crystal & symmetry & system & functional & remark & result & measured \\
\hline
FeCo3Pt2 & P3m1 & - & PET-OMat-S (machine-learned potential) & - & incompressibility 198 GPa & - \\
MoPb$_2$O$_5$ & #12 & -2% uniaxial strain along [010] & LAK & - & reciprocal of the direction-averaged inverse hole effective mass 1.800 mₑ & - \\
ZrHfSe$_4$ & - & isolated sheet & DFT-PBEsol & - & IP 5.5 eV & - \\
Ga$_2$NP & #156 & - & DFT-PBEsol & without LO-TO splitting & highest Γ-point phonon frequency 564 cm-1 & - \\
orthorhombic tridymite (SiO$_2$) & #20 & -0.75% biaxial strain in the (001) plane & DFT-PBE & - & calculated bandgap 6.3 eV & unstrained SiO2 (phase not stated): band gap = 9.0 eV (300 K) \\
delta-AuSn & P63/mmc & - & PET-MAD-S 1.6 (machine-learned potential) & - & lowest zone-centre optic mode frequency (negative when imaginary) 47.89 cm-1 & - \\
Nb$_4$AsP$_3$ & #8 & +0.8% biaxial strain in the (100) plane & DFT-PBE & - & E$_{strained}$ − E$_{unstrained}$ 2.086 meV per atom; average in-plane stress (σ$_{xx}$ + σ$_{yy}$)/2 (tensile > 0) 2.749 GPa & - \\
AlGa$_3$O$_6$ & #8 & -2% uniaxial strain along [001] & DFT-PBEsol & - & average volume per atom 10 A^3/atom & - \\
NiPtFe & #156 & +2% biaxial strain in the (0001) plane, other dimensions held & DFT (r2SCAN) & - & magnetic moment 1.3 μB per atom & - \\
VInO$_4$ & #65 & - & PW91 & - & calculated bandgap 0.6 eV & - \\
C15b Ni$_5$Hf & - & +3% shear strain between [110] and [001] & DFT-PBEsol & doubtful: the k-mesh, or the interpolation on it, may be too coarse & electronic density of states near the Fermi level (within about 0.2 eV) 1.102 states/eV per atom & - \\
Cs$_2$Te$_3$ & #36 & +1.5% shear strain between [100] and [010] & HSE06@PBE & - & calculated direct gap E$_g$,dir 1.158 eV & - \\
SnTiS$_2$Se$_2$ & #10 & - & PBE+D3(BJ) & - & electronic density of states near the Fermi level (within about 0.2 eV) 0.253 states/eV per atom & - \\
HfAl$_2$SrO$_6$ & #155 & - & MACE-MPA-0+D3(BJ) (machine-learned potential) & - & formation energy from the elements -3.3 eV/atom & - \\
NbTaZrHfS$_8$ & #10 & - & PBE+D3(BJ) & - & average volume per atom 20 A^3/atom & - \\
rocksalt GeTe & - & - & PBE+SOC & - & average volume per atom 28 A^3/atom & volume = 26.81 Å³/atom (diffraction) \\
AlGaAg$_2$O$_4$ & #187 & -1.6% biaxial strain in the (10-10) plane & PET-OMat-S (machine-learned potential) & - & average volume per atom 12 A^3/atom & - \\
MoW$_4$ & #166 & +2% biaxial strain in the (0001) plane, other dimensions held & DFT-PBE & - & electronic density of states near the Fermi level (within about 0.2 eV) 0.468 states/eV per atom & - \\
Ta4FeS8 & F-43m & - & WC & doubtful: it includes the strain energy of another functional's geometry & formation energy from the elements -1.0 eV/atom & - \\
SnGeO4 & P-421m & - & DFT (r2SCAN) & - & incompressibility 224 GPa & - \\
TaBiCa$_2$O$_6$ & #123 & - & MACE-MPA-0 (machine-learned potential) & - & lowest zone-centre optic mode frequency (negative when imaginary) -230.7 cm-1 & - \\
SnPbSSe & #25 & +1.5% shear strain between [010] and [100] & DFT (r2SCAN) & without LO-TO splitting & highest Γ-point phonon frequency 176 cm-1 & - \\
delta-TiN & - & +1.5% uniaxial strain along [111], other dimensions held & PET-OMAD-S (machine-learned potential) & - & lowest zone-centre optic mode frequency (negative when imaginary) 516.9 cm-1 & - \\
TiSiSe$_2$ & #25 & - & rev-vdW-DF2 & - & average volume per atom 20 A^3/atom & - \\
ScLa$_3$O$_6$ & #8 & - & DFT (LDA) & - & density 6.281 g/cm3; mean distance to the closest neighbouring atom 2.208 Å; cell parameter a 13.17 Å; b-axis lattice constant 3.897 Å; cell length c 6.328 Å; angle β between the conventional lattice vectors a and c 114.7 deg & - \\
Mo$_2$CuLaO$_6$ & #123 & - & r2SCAN+D3(BJ) & - & formation energy from the elements -2.0 eV/atom & - \\
Al$_2$NP & #160 & +0.8% uniaxial strain along [1-100] & DFT (r2SCAN) & - & cell length c 17.35 Å; density 2.723 g/cm3; mean distance to the closest neighbouring atom 2.027 Å; d$_{min}$(Al–first shell) 1.897 Å; d$_{max}$ from Al to its first coordination shell 2.085 Å; average lateral strain -0.183 % & - \\
NbTaO$_5$ & #26 & - & DFT-PBE & - & average volume per atom 18 A^3/atom & - \\
PbF2 & Fm-3m & - & DFT-PBE & - & calculated direct gap E$_g$,dir 4.575 eV & band gap = 5.0 eV (CaF2 type, approximate) \\
NbW3S8 & Pm & - & PET-OMAD-S (machine-learned potential) & doubtful: it includes the strain energy of another functional's geometry & formation energy from the elements -0.8 eV/atom & - \\
TaGaC$_2$ & #156 & - & rSCAN & - & electronic density of states near the Fermi level (within about 0.4 eV) 0.262 states/eV per atom & - \\
ScGe$_2$InTe$_5$ & #156 & at 4 GPa & rev-vdW-DF2 & - & cell parameter a 4.016 Å; cell length c 17.15 Å; density 6.537 g/cm3; mean distance to the closest neighbouring atom 2.832 Å; d$_{min}$(Ge–first shell) 2.765 Å; d$_{max}$ from Ge to its first coordination shell 2.773 Å & - \\